Simulation summary

Calculations on the (010) surface of Ge2N2O (space group Cmc21) (5.8 Å film) with DFT-LDA yield a calculated energy band gap of 1.46 eV. Calculations on the (110) surface of zinc-blende SiGe (space group F-43m) (15.7 Å film, hydrogen-capped) with rSCAN yield a calculated energy band gap of 1.09 eV. In the lab, Si0.5Ge0.5 (alloy, amorphous) shows an optical gap of 1.43 eV (film, hydrogenated a-Si,Ge:H, about 50 at.% Ge, magnetron sputtered, Tauc plot). Calculations on a slab cut parallel to the (001) plane of AlN (thickness ≈ 10 Å, Sc substituted for the outermost Al) with GGA-PBEsol yield a calculated energy band gap of 0.30 eV. Calculations on a 2D slab of BeCl$_{2}$ (space group P$\bar{3}$m1) (1 ML) with HSE06@PBE yield a calculated energy band gap of 7.28 eV. With GGA-PBE, we obtain for the (11-20) surface of NaHFCl (space group R3m) (8.1 Å film) a calculated energy band gap of 4.93 eV. With HSE, we obtain for ZrTi$_{3}$O$_{8}$ (space group I$\bar{4}$2m) a calculated energy band gap of 4.00 eV. Calculations on the (101) facet of ThCr2Si2-type SrCo$_{2}$P$_{2}$ (space group I4/mmm) (10.6-Å-thick slab) with GGA-PBE yield a calculated energy band gap of 0.00 eV. Calculations on the (001) facet of KSbSe$_{2}$ (space group P2/c) (12.5-Å-thick slab) with HSE06@PBE (remark: doubtful: the step to a band edge, which was taken from another method's bands, may not hold here) yield a calculated energy band gap of 1.80 eV. Calculations on the (001) facet of aurostibite (AuSb$_{2}$) (10.0-Å-thick slab) with GGA-PBEsol yield a calculated energy band gap of 0.00 eV. Measurements on bulk AuSb2 (Pa-3) find a band gap of 0 eV (a metal, no gap). With HSEsol, we obtain for the (11$\bar{2}$0) facet of InGa$_{4}$As$_{4}$Sb (space group R3m) (4.1-Å-thick slab) a calculated energy band gap of 2.05 eV. With GGA-PBEsol, we obtain for K5AuAs2 (space group P63/mmc) a calculated energy band gap of 0.41 eV. With HSE06@PBE, we obtain for a slab cut parallel to the (010) plane of Hg$_{2}$ZnTe$_{3}$ (~13 Å thick ({110} of the parent cubic lattice), outermost Te replaced by S) a calculated energy band gap of 0.92 eV. Calculations on zinc-blende GaAs (space group F$\bar{4}$3m) with HSE06@PBE yield a calculated energy band gap of 1.25 eV. In the lab, it shows a band gap of 1.42 eV (300 K, bulk). Calculations on a sheet of Cd3Br4Cl2 (space group P-1) (2 layers) with HSE06@PBE yield a calculated energy band gap of 4.34 eV. Calculations on the (11$\bar{2}$0) facet of GaSe (space group P6$_{3}$/mmc) (13.4-Å-thick slab) with GGA-PBE yield a calculated energy band gap of 0.00 eV. In the lab, bulk GaSe (2H) shows a band gap of 2.1 eV (indirect). With mBJ, we obtain for In$_{3}$AlO$_{6}$ (space group R3) a calculated energy band gap of 3.63 eV. With vdW-DF-cx, we obtain for the (11$\bar{2}$0) facet of In$_{2}$GaAl$_{2}$As$_{5}$ (space group R3m) (6.2-Å-thick slab) a calculated energy band gap of 0.50 eV. With GGA-PBEsol, we obtain for the (100) facet of SrHBr (space group P4/nmm) (12.5-Å-thick slab) a calculated energy band gap of 3.61 eV. With HSEsol, we obtain for the (11$\bar{2}$0) facet of Al$_{3}$NPAs (space group P3m1) (5.5-Å-thick slab) a calculated energy band gap of 1.37 eV. With PBE+D3, we obtain for a 2D slab of Sb$_{2}$S$_{3}$ (space group R$\bar{3}$m) (3L) a calculated energy band gap of 0.45 eV. When bulk Sb2S3 (Pnma) is measured, the band gap is 1.63 eV (300 K, direct). Calculations on Mg$_{3}$CdSnSiO$_{8}$ (space group R3m) with GGA-PBEsol yield a calculated energy band gap of 1.86 eV. Calculations on In$_{5}$P$_{2}$As$_{2}$Sb (space group I$\bar{4}$m2) with GGA-PBEsol yield a calculated energy band gap of 0.00 eV. With r2SCAN+D3(BJ), we obtain for the (11$\bar{2}$0) facet of GdYSb$_{2}$ (space group R$\bar{3}$m) (4.4-Å-thick slab) a calculated energy band gap of 0.74 eV. With TPSS, we obtain for the (100) facet of GaAl$_{4}$Sb$_{5}$ (space group Imm2) (8.7-Å-thick slab) a calculated energy band gap of 0.81 eV. Experiment gives Al0.8Ga0.2Sb (alloy, F-43m) a band gap of 1.49 eV (300 K, cast ingot, p-type 8.6e17 to 2.8e18 cm-3, optical). With r²SCAN, we obtain for In3Sn (space group Cmmm) a calculated energy band gap of 0.00 eV. Experimentally, In3Sn (I4/mmm) has a band gap of 0 eV (a metal, no gap). With HSE, we obtain for BiSbTe$_{3}$ (space group R3m) a calculated energy band gap of 0.32 eV. Calculations on the (11$\bar{2}$0) facet of ScBC (space group P6$_{3}$/mmc) (7.3-Å-thick slab) with DFT-LDA yield a calculated energy band gap of 0.00 eV. Calculations on the (11-20) surface of wurtzite AlP (space group P63mc) (5.8 Å film) with PBE0@PBE yield a calculated energy band gap of 2.69 eV. Measurements on bulk AlP (F-43m) find a band gap of 2.4 eV (300 K). With DFT-LDA, we obtain for a 2D slab of MoSeTe (space group Cm) (2L) a calculated energy band gap of 0.64 eV. With GGA-PBE, we obtain for a 2D slab of 1T-HfS$_{2}$ (2L) a calculated energy band gap of 1.24 eV. In the lab, bulk HfS2 (1T octahedral layered, P-3m1) shows a band gap of 1.96 eV. Calculations on the (11$\bar{2}$0) facet of CdZnSeTe (space group R3m) (4.4-Å-thick slab) with GGA-PBE yield a calculated energy band gap of 2.04 eV. With RPBE, we obtain for PbSiCTe (space group R3m) a calculated energy band gap of 0.22 eV.